Simulation summary

GGA-PBEsol run on Pt₃Mn₄ in R3, No. 146, under 5 GPa (remark: not the ground state; doubtful: the cells may be in different spin or electronic states, so their differences needn't come from the stated change) finished: magnetic moment per atom = 0.85 μ_B/atom
TPSS run on FeRhPd₂ in P4/mmm, No. 123, with the lattice vectors of FeRhNi₂ finished: magnetic moment per atom = 1.04 μ_B/atom
r²SCAN run on ζ-dimanganese nitride finished: magnetic moment per atom = 1.69 μ_B/atom
GGA-PBEsol run on Fe4Pd3Ni in I4/mmm finished: magnetic moment per atom = 1.62 μ_B/atom
HSE run on Na₂PbMnP₂O₈ in P-3m1, No. 164 finished: magnetic moment per atom = 0.36 μ_B/atom
HSE run on BaLaFeRuO₆ in P-42c, No. 112 (remark: doubtful) finished: magnetic moment per atom = 0.40 μ_B/atom
GGA-PBEsol run on BaMn2NP in Cmcm, at 7.5 GPa (remark: not the ground state) finished: magnetic moment per atom = 0.38 μ_B/atom
mBEEF run on Rh₃Co₄Pt in Pmm2, No. 25 finished: magnetic moment per atom = 1.27 μ_B/atom
GGA-PBEsol run on FePt₆Cu in P4/mmm, No. 123 finished: magnetic moment per atom = 0.49 μ_B/atom; vs experiment: FePt6Cu (alloy, Pm-3m): saturation moment per atom = 0.5125 μB (5 K, SQUID magnetization at 5 T)
OFR2 run on La₃CeCu₂O₈ in Amm2, No. 38, under 6 GPa finished: magnetic moment per atom = 0.01 μ_B/atom
DFT-LDA run on CrMnPt₆ in P4/mmm, No. 123 finished: magnetic moment per atom = 0.82 μ_B/atom
HSE run on Fe₇Pt₉ in I4/mmm, No. 139 (remark: not the ground state) finished: magnetic moment per atom = 0.27 μ_B/atom